Simulation summary

* Zn2Cd2SeTe3 (R3m): Stillinger-Weber (force field) cell volume per atom 30 Å^3/atom
* monoclinic InGa3N2Sb2 (Cm, No. 8): MACE-MPA-0 (machine-learned potential) cell volume per atom 22 Å^3/atom
* monoclinic HfZr2TiN4 (C2, No. 5): SevenNet-l3i5 (machine-learned potential) cell volume per atom 12 Å^3/atom
* tetragonal MgSnO3 (I4/mcm, No. 140): rigid-ion Morse (force field) cell volume per atom 12 Å^3/atom
* Si4GeCSn2 (Pm): DFT-PBEsol cell volume per atom 21 Å^3/atom
* Ba2BiTaO6 (I4/m): MACE-MPA-0 (machine-learned potential) cell volume per atom 16 Å^3/atom
* MgLaTl (P-62m): PET-OMAD-S (machine-learned potential) cell volume per atom 27 Å^3/atom; vs lab value: volume 28.07 Å³/atom (diffraction)
* CdCl2-type NiCl2, (0001) plane strained biaxially by -2%: rev-vdW-DF2 cell volume per atom 19 Å^3/atom; vs lab value: unstrained NiCl2 (R-3m): volume 20.31 Å³/atom (diffraction)
* hexagonal ordered In0.5Ga0.5O (P6_3/mmc, No. 194): DFT (LDA) cell volume per atom 12 Å^3/atom
* orthorhombic BaNiOSe (Cmcm, No. 63), +1% axial strain in the [100] direction: DFT-PBE cell volume per atom 21 Å^3/atom
* Hf2Si4CGe5 (P3m1): PET-OMat-S (machine-learned potential) cell volume per atom 19 Å^3/atom
* tetragonal In2Te5 (I4/m, No. 87): DFT-PBE cell volume per atom 37 Å^3/atom; vs lab value: In2Te5 (C2/c): volume 35.19 Å³/atom (diffraction)